Lattice constant a: calculated and measured

NaCl-type ThSb. In the lab it is 6.318 Å (NaCl type (B1), X-ray diffraction), 6.32 Å (rock-salt) and 6.305 Å (B1). Calculations give 6.375 Å with r²SCAN.

HoMn6Sn6 (P6/mmm). Experiment gives 5.528 Å. Calculations give 5.446 Å with PBE.

BaBe2N2 (I4/mcm). Experiment gives 5.665 Å (powder, Rietveld refinement). Calculations give 5.632 Å with HSE06, 5.642 Å with PBEsol and 5.645 Å with r²SCAN.

Rb2NaInF6 (Fm-3m). Experiment gives 8.674 Å (cubic elpasolite). Calculations give 8.749 Å with HSE06, 8.65 Å with r²SCAN and 8.678 Å with PBEsol.

EuCuO2 (R-3m). In the lab it is 3.632 Å (powder XRD) and 3.63 Å (diffraction). Calculations give 3.695 Å with PBE.

Zn2TiO4 (Fd-3m). Experiment gives 8.467 Å (β, cubic spinel) and 8.445 Å (inverse spinel). Calculations give 8.436 Å with r²SCAN.

pyrite-type PtP2 (Pa-3). In the lab it is 5.694 Å (C2, powder, X-ray diffraction). Calculations give 5.723 Å with r²SCAN, 5.749 Å with PBE, 5.694 Å with PBEsol and 5.695 Å with HSE06.

Tl2Cd2(SO4)3 (P213). Measurements give 10.385 Å (langbeinite), 10.374 Å (diffraction) and 10.421 Å (295 K, diffraction). Calculations give 10.39 Å with PBEsol, 10.61 Å with PBE, 10.51 Å with PBE0, 10.39 Å with r²SCAN0, 10.37 Å with SCAN, 10.25 Å with r²SCAN+rVV10, 10.52 Å with HSE06 and 10.4 Å with r²SCAN.

RbSrCO3F (P-6m2). Experiment gives 5.3 Å. Calculations give 5.291 Å with r²SCAN.

B2 GdMg. In the lab it is 3.812 Å (CsCl type, powder, 302 K, X-ray diffraction), 3.818 Å (CsCl type) and 3.787 Å (CsCl type). Calculations give 3.78 Å with PBEsol.

DyZn (Pm-3m). In the lab it is 3.562 Å (CsCl type, 298 K) and 3.563 Å (CsCl type). Calculations give 3.614 Å with PBE.

TmPt3 (Pm-3m). Experiment gives 4.042 Å (ordered Cu3Au type) and 4.04 Å (diffraction). Calculations give 4.056 Å with r²SCAN, 4.05 Å with PBE0, 3.996 Å with LDA, 4.119 Å with LAK, 4.022 Å with AM05, 4.049 Å with HSE06, 4.089 Å with PBE and 4.03 Å with PBEsol.

Bi2Te2S (R-3m). In the lab it is 4.238 Å (tetradymite). Calculations give 4.247 Å with PBE+D3(BJ).

hexagonal antiperovskite LiBa3N. In the lab it is 8.182 Å (powder X-ray diffraction). Calculations give 8.129 Å with PBEsol and 8.272 Å with r²SCAN.

WC-type NbN (P-6m2). Experiment gives 2.95 Å (WC type, N-deficient, NbN0.80-NbN0.90). Calculations give 2.96 Å with PBE, 2.934 Å with PBEsol, 2.919 Å with LDA and 2.953 Å with r²SCAN.

MgLiBi (F-43m). In the lab it is 6.75 Å (295 K, powder X-ray diffraction). Calculations give 6.475 Å with PBEsol and 6.557 Å with PBE.